Computed values

Ga5AlN6 (#156) by SG4 (remark: doubtful: it includes the strain energy of another functional's geometry) -> formation enthalpy -0.7 eV per atom
ScZrTi2Sb2 (I4mm) by r2SCAN meta-GGA -> formation enthalpy -0.8 eV per atom
ordered Al0.25Ga0.75S (#5) by HSE06 hybrid DFT -> formation enthalpy -0.7 eV per atom
CuHg2AlSe4 (#121) by PET-OMAD-S (machine-learned potential) -> formation enthalpy -0.4 eV per atom
ScPd6Sb (#123) by optB88-vdW -> formation enthalpy -0.6 eV per atom
BaCaZnBiAs (#36) by r2SCAN meta-GGA -> formation enthalpy -1.0 eV per atom
CaLaZnTaO6 (Cm) by GGA-PBEsol -> formation enthalpy -2.9 eV per atom
K3O4Br (#139) by SevenNet-0 (machine-learned potential) -> formation enthalpy -1.1 eV per atom
KLiSe (#62) by PET-OMAD-S (machine-learned potential) -> formation enthalpy -1.2 eV per atom
BeZnPb2Sb3P (P1) by GGA-PBEsol -> formation enthalpy 0.1 eV per atom
NbV2Rh3 (P4/mmm) by RPA@r2SCAN -> formation enthalpy -0.4 eV per atom
Cu3NbS3Se (R3m) by r2SCAN+rVV10 (remark: doubtful: it includes the strain energy of another functional's geometry) -> formation enthalpy -0.7 eV per atom
Ba2Se2S (#2) by PET-OMat-S (machine-learned potential) -> formation enthalpy -1.6 eV per atom
ordered TiTa0.5Nb0.5Ge (#115) by r2SCAN meta-GGA -> formation enthalpy -0.5 eV per atom
ordered InP0.75Sb0.25 (#160) by PET-MAD-S 1.6 (machine-learned potential) -> formation enthalpy -0.3 eV per atom
ordered K0.5Na0.5MgGe2O5F (#12) by GGA-PBEsol -> formation enthalpy -2.2 eV per atom
ZrPtGe (F-43m) by LDA+SOC (remark: doubtful: it includes the strain energy of another functional's geometry) -> formation enthalpy -1.0 eV per atom
BaLa2Co (R3m) by RPA@r2SCAN -> formation enthalpy 0.1 eV per atom
Ti4Ga3 (#191) by SCAN -> formation enthalpy -0.5 eV per atom
scandium(III) sulfide (#164) by HSE06+D3(BJ) (remark: doubtful: it includes the strain energy of another functional's geometry) -> formation enthalpy -2.2 eV per atom [measured: Sc2S3 (Fddd): formation enthalpy -1171.5 kJ/mol, or -2.4284 eV/atom (298 K)]
ordered CdS0.6Se0.4 (#160) by r2SCAN meta-GGA -> formation enthalpy -0.8 eV per atom
Ba3W2O9 (#166) by r2SCAN meta-GGA -> formation enthalpy -2.9 eV per atom
M-yttrium tantalate by MS0 -> formation enthalpy -3.5 eV per atom [measured: formation enthalpy -2067 kJ/mol (powder, 298 K, oxide melt solution calorimetry)]
HfPtAg (#107) by GGA-PBEsol -> formation enthalpy -0.7 eV per atom
FeNiAl2 (#123) by mBEEF -> formation enthalpy -0.6 eV per atom [measured: AlFe0.5Ni0.5 (alloy, Pm-3m): formation enthalpy -89 kJ/mol (high-temperature direct synthesis calorimetry)]
MgPdO3 (#148) by HSE06 hybrid DFT -> formation enthalpy -1.4 eV per atom
ZrOHI (#166) by HSE06+D3(BJ) -> formation enthalpy -1.9 eV per atom
Ba2Zn2BiSbF2 (P4mm) by BLYP -> formation enthalpy -1.9 eV per atom
Cs2AlH5 (#123) by SCAN -> formation enthalpy -0.3 eV per atom
AgMg2AlO4 (#121) by GGA-PBEsol -> formation enthalpy -2.3 eV per atom
Ag2CuSbSe4 (#121) by PBEsol+D3(BJ) (remark: doubtful: it includes the strain energy of another functional's geometry) -> formation enthalpy 0.0 eV per atom
YHfGe (P4/nmm) by HSE06 hybrid DFT -> formation enthalpy -0.8 eV per atom